DD-r2SCANH with spin-orbit coupling predicts that BaLu2O4 in Cmcm has a calculated VBM–CBM gap of 5.42 eV. hybrid DFT (HSE06) predicts that BiSeI in Pnma has a calculated VBM–CBM gap of 2.16 eV. Measurements on it find a band gap of 1.3 eV (experimental value quoted from Springer Materials). DFT (r2SCAN) gives NbS in #187 a formation enthalpy of -1.07 eV/atom. DFT (PBE) predicts that YB3C3 in #51 has a calculated density of 3.48 g cm⁻³, an energy above the convex hull of competing phases of 168 meV atom⁻¹, a cohesive energy of the solid of 6.85 eV/atom and a DOS(EF) of 0.14 per eV per atom. DFT (r2SCAN) gives FePO4-II a net spin moment of 0.00 μB per atom. a study of an altermagnet's splitting in HSE06 (with r2SCAN+U's k-mesh correction) predicts that Mn2BrCl3 in #4 has a mean altermagnetic spin-splitting energy calculated with the HSE06 hybrid functional of 0.080 eV. r2SCAN+D4 gives (HClO)(IClO) in #4 a calculated density of 2.70 g cm⁻³ and an energy above the convex hull of competing phases of 359 meV atom⁻¹. r2SCAN+rVV10 predicts that Fe4Co2SiP in #115 has a net spin moment of 1.38 μB per atom. DFT (r2SCAN) gives NbTcO4 in #4 a max. AM spin splitting of 0.53 eV, an average altermagnetic spin splitting of 0.115 eV and an energy gain of the most stable altermagnetic configuration over the lowest non-altermagnetic one of -1.4 meV per magnetic atom. DFT (r2SCAN) predicts that Mn2Rh2B in #140 (no spin) has an average volume per atom of 11.9 A^3/atom. DFT (r2SCAN) gives RbPtBi in P21/m (no spin) a calculated density of 8.05 g cm⁻³, a cohesive energy of the solid of 3.27 eV/atom and a DOS(EF) of 0.49 per eV per atom. DFT (r2SCAN) predicts that CaGa2 in #194 has a calculated density of 4.73 g cm⁻³, an energy above the convex hull of competing phases of -36 meV atom⁻¹, a cohesive energy of the solid of 3.19 eV/atom and a DOS(EF) of 0.09 per eV per atom. r2SCAN+U gives Lu2Mn6O9 in #36 a highest magnetic moment on any atom of 4.22 μB, a magnetization of 0.00 T and an energy change from FM to the most stable non-FM ordering of -49.6 meV per magnetic atom. DFT (r2SCAN) gives Gd6FeBi2 in #189 an average volume per atom of 29.1 A^3/atom. In the lab, it shows a volume of 28.26 Å³/atom (135 K, diffraction). r2SCAN+rVV10 predicts that UO3 in #19 has a bulk elastic modulus of 87 GPa. DFT (PBE) gives NaGdAu2Ge2 in #164 an average volume per atom of 21.7 A^3/atom. DFT (PBE) gives HoAl4 in #74 (remark: 4f moments left out) a net spin moment of 0.00 μB per atom. DFT (r2SCAN) predicts that MnFePt2 in #139 has an average volume per atom of 14.5 A^3/atom. hybrid DFT (HSE06) predicts that K3Li9Bi4 in Pm-3m has a calculated VBM–CBM gap of 0.29 eV. LDA against the same mixture predicts that Hf2Pd3 in P4/mmm (compare: mixture) has a LDA decomposition energy (compound minus competing-phase mixture) of 104 meV atom⁻¹. DFT (PBE) predicts that Pd9In in #65 has a net spin moment of 0.00 μB per atom. DFT (PBE) predicts that Li2MnF5 in #15 has a highest magnetic moment on any atom of 3.15 μB, a magnetization of 0.00 T and an energy change from FM to the most stable non-FM ordering of -17 meV per magnetic atom. PBEsol+DMFT at 600 K gives KNiCoF6 in #10 (double counting: following, kelvin: 600) a magnetic-ion character at the poorer band edge in DMFT, set to 0 if gapless or if a wide band determines the gap of 66 %. r2SCAN+rVV10 predicts that MoO2-type TcO2 has a calculated density of 6.74 g cm⁻³ and a cohesive energy of the solid of 5.83 eV/atom. In the lab, it shows a density of 6.9 g/cm³.